First-principles data

Mn$_{3}$WO$_{6}$ in R$\bar{3}$ | rSCAN (remark: not the ground state) | net magnetization: 1.50 μB per atom
Tl2ZnF4 in I4/mmm | GLLB-SC | computed VBM–CBM gap: 6.49 eV
ZrIrNiSn in R3m, +2.4% uniaxial strain along [11-20] | GGA-PBEsol | atomic volume: 16.4 Å^3/atom
Ba$_{2}$TaO$_{4}$ in I4/mmm, uniaxially strained by +1.6% along [001] | HSE12s | atomic volume: 15.9 Å^3/atom
ferroelectric LiTaO3 in R3c, +2% uniaxial strain along [1-100], other dimensions held | GGA-PBEsol | computed lowest direct bandgap: 3.622 eV; vs experiment: unstrained LiTaO3 (R3c): smallest direct gap = 4.9 eV (298 K)
Mg$_{3}$HgS$_{4}$ in P$\bar{4}$3m | r²SCAN | C$_{44}$: 29.09 GPa | Voigt-Reuss-Hill Poisson ratio ν$_{VRH}$: 0.353 | polycrystalline longitudinal sound velocity: 4.917 km s⁻¹ | transverse sound velocity v$_{t}$ of the polycrystalline aggregate: 2.341 km s⁻¹ | θ$_{D}$ from the mean sound velocity: 274.1 K
Mo$_{15}$Ru in Pm$\bar{3}$m | PET-OMat-S (machine-learned potential) | formation energy per atom: 0.03 eV atom⁻¹
WAlO$_{4}$ in Cmmm, uniaxially strained by +0.75% along [010] | r²SCAN-L | DOS within ~0.2 eV of E$_{F}$: 0.176 states/eV per atom
C$_{5}$H$_{4}$Cl$_{2}$OS$_{2}$ in C2/c | r²SCAN+D3(BJ) | m$_{h}$* (harmonic average over directions): 1.514 m_0 | G$_{VRH}$: 7.11 GPa | Young's modulus (Voigt–Reuss–Hill average): 17.76 GPa | Voigt-Reuss-Hill Poisson ratio ν$_{VRH}$: 0.249
Zr$_{4}$N$_{2}$O$_{5}$ in I4cm, +2% biaxial strain parallel to (110) | r²SCAN | static k value: 30.9
SrBi$_{2}$S$_{4}$ in Cmcm | MACE-MPA-0+D3(BJ) (machine-learned potential) | atomic volume: 25.7 Å^3/atom
HfSnS$_{4}$ in P$\bar{3}$m1 | rVV10 | atomic volume: 23.2 Å^3/atom
ZrVGe in I4/mmm | r²SCAN | formation energy per atom: -0.75 eV atom⁻¹
BeCdHgSe$_{3}$ in Cm | r²SCAN | bulk modulus: 58 GPa
YRhH$_{6}$ in R$\bar{3}$m, uniaxially strained by -3% along [0001] | HSE06 | computed lowest direct bandgap: 3.072 eV | energy relative to the unstrained structure: 2.937 meV/atom | axial stress under uniaxial loading (tensile positive): -3.626 GPa
CoRhAl6 in R3m | GGA-PBEsol | computed VBM–CBM gap: 0.00 eV
Nb2SSeTe2 in P3m1, ordered P3m1 structure with 20% unlike-atom pairs | PET-OMAD-S (machine-learned potential) (remark: doubtful: it includes the strain energy of another functional's geometry) | E$_{rel}$ (reference: P3m1 ordering, 0% unlike pairs): 0.491 meV/atom
Ni$_{3}$PdSn$_{3}$ in Cm | r²SCAN | atomic volume: 16.6 Å^3/atom
LuScC$_{3}$N$_{6}$ in Cm | r²SCAN | optical absorption threshold at 10 per micron: 3.514 eV | optical reflectivity at a wavelength of 589 nm: 17.45 % | refractive index n (λ = 589 nm): 2.435 | k at 589 nm: 0.000 | refractive index n (λ = 193 nm): 2.000 | k at 193 nm: 1.099
C$_{26}$H$_{10}$N$_{4}$ in P$\bar{1}$, P = 8 GPa | r²SCAN+D3(BJ) | atomic volume: 8.2 Å^3/atom; vs experiment: C26H10N4 (P-1) at ambient pressure: volume = 12.45 Å³/atom (100 K, diffraction)
Ir3Ga in Fm-3m | PET-OMat-S (machine-learned potential) | atomic volume: 14.9 Å^3/atom
CaMgF$_{4}$ in Cmcm | HSE06+BSE | binding energy E$_{bind}$ of the lowest momentum-direct exciton: 1.648 eV | first bright exciton energy E$_{X}$: 6.543 eV | index of refraction at 589 nm (excitons included): 1.452
W$_{3}$MoCu$_{2}$Al$_{10}$ in P4/mmm, +0.5% biaxial strain parallel to (001) | r²SCAN | relative change in the (001) interplanar spacing: -0.220 %
Hf$_{6}$SiAs$_{2}$ in P3 | MACE-MPA-0 (machine-learned potential) | C$_{44}$: 100.4 GPa | Voigt-Reuss-Hill Poisson ratio ν$_{VRH}$: 0.297 | polycrystalline longitudinal sound velocity: 4.523 km s⁻¹ | transverse sound velocity v$_{t}$ of the polycrystalline aggregate: 2.432 km s⁻¹ | θ$_{D}$ from the mean sound velocity: 303.8 K
Co$_{2}$TaAl in P4/mmm | GGA-PBEsol | lowest zone-center optical phonon frequency (negative if imaginary): 143.8 cm⁻¹
NbV$_{2}$Si in Ama2, (100) in-plane biaxial strain of +1%, no out-of-plane cell relaxation | LDA | DOS within ~0.2 eV of E$_{F}$: 1.455 states/eV per atom
Li2MgSiS4 in I-4, -2% biaxial strain in the (001) plane | PET-MAD-S 1.6 (machine-learned potential) | atomic volume: 20.0 Å^3/atom
Ge$_{3}$Sn$_{2}$SeTe$_{4}$ in Cm | GGA-PBEsol (remark: doubtful: it relaxed to a cell whose proportions differ from the given one's by over 8%) | formation energy per atom: -0.18 eV atom⁻¹
Sn3Cl2Br4 in P-3m1 | rVV10 | formation energy per atom: -1.11 eV atom⁻¹
Y4Ir3Au in P4/mmm, +2% uniaxial strain along [100] | MACE-MPA-0 (machine-learned potential) | energy relative to the unstrained structure: 1.827 meV/atom | axial stress under uniaxial loading (tensile positive): 1.465 GPa
Sr$_{2}$PtAg in R3m | GGA-PBEsol (remark: without LO-TO splitting) | highest-frequency Γ mode without LO–TO splitting: 174 cm⁻¹
BaSrZn$_{6}$In in P$\bar{3}$m1, ordered, space group P$\bar{3}$m1, 100% unlike pairs | GGA-PBEsol | formation energy per atom: -0.19 eV atom⁻¹